DFT results

Lu$_2$Pd$_2$In (P4/mbm), (100)-oriented surface, 3.8 Å thick film | DFT (PBEsol) | work function φ: 3.34 eV
NiAs-type FeTe, (11-20)-oriented surface, 8.0 Å thick film | DFT-LDA | work function φ: 4.79 eV; vs measured: FeTe (P4/nmm): work function = 4.43 eV (film, 10 layers, (001) face, UPS)
VCoNiSi$_6$ (I4mm), (100)-oriented surface, 5.4 Å thick film | DFT (PBE) (remark: doubtful: the cell's symmetry or starting geometry may have kept it from a lower structure) | work function φ: 4.64 eV
Ga, thin film exposing the (0001) face, ≈12 Å thick, Ga → Al substitution at the outermost Ga sites | vdW-DF2 | work function φ: 4.23 eV
W2MoSi6 (C222), (001) surface, 13.3 Å film | DFT (PBE) | work function φ: 4.26 eV
rock-salt NiH, (001)-oriented surface, 9.3 Å thick film | DFT (PBE) | work function φ: 4.81 eV
CeAuSb$_2$ (P4/nmm), (100)-oriented surface, 8.8 Å thick film | DFT (PBEsol) | work function φ: 3.97 eV
YB$_2$C$_2$ (P4/mbm), (101)-oriented surface, 10.2 Å thick film | DFT (PBEsol) | work function φ: 3.52 eV
FeCo3 (C2/c), (001) surface, 4.0 Å film | DFT-LDA | work function φ: 3.93 eV
YNi$_2$B$_2$C (I4/mmm), (100)-oriented surface, 7.1 Å thick film | DFT (r2SCAN) | work function φ: 4.09 eV
Fe2CoNi (P4/mmm), (110) surface, 4.1 Å film | DFT (PBEsol) | work function φ: 4.89 eV
Ni4InSb (P-6m2), (11-20) surface, 6.3 Å film | DFT (PBE) | work function φ: 4.56 eV
rock-salt AlN, (110)-oriented surface, 4.3 Å thick film | PBE+D3(BJ) | work function φ: 4.36 eV; vs measured: AlN (P63mc): work function = 4.7 eV
CuTe, two-dimensional crystal | DFT (PBE) | work function φ: 4.45 eV
ZrTiSe4, sheet | DFT-LDA | work function φ: 5.63 eV
SnHfTe₂Se₂, two-dimensional structure | DFT (PBE) (remark: doubtful) | work function φ: 5.40 eV
TaTiSi4 (F222), (110) surface, 6.2 Å film | DFT (PBE) | work function φ: 4.37 eV
NbMo$_2$ (Fmmm), (100)-oriented surface, 6.4 Å thick film | WC | work function φ: 3.28 eV
W, (110)-oriented surface, 8.9 Å thick film | PW91 | work function φ: 4.92 eV; vs measured: work function = 5.25 eV ((110) face, clean surface)
ordered WGe$_{0.5}$Si$_{1.5}$, thin film exposing the (010) face, t$_{film}$ ≈ 12 Å, surface ∥ parent {110}_tet, Hf replacing the outermost Ge | DFT (PBEsol) | work function φ: 4.22 eV
Te, thin film exposing the (100) face, thickness ≈ 11 Å | WC | work function φ: 4.65 eV
ordered Ni$_2$Ge$_{0.5}$Si$_{0.5}$ (Pmn2$_1$), (100)-oriented surface, 7.5 Å thick film | DFT-LDA | work function φ: 5.03 eV
PdNiSi$_2$ (Pmn2$_1$), (100)-oriented surface, 8.5 Å thick film | DFT (PBE) | work function φ: 4.70 eV
Hf$_2$P$_3$I$_3$ (Pm), two-dimensional crystal, layer count 1 | PBE+D3(BJ) (remark: doubtful) | work function φ: 4.19 eV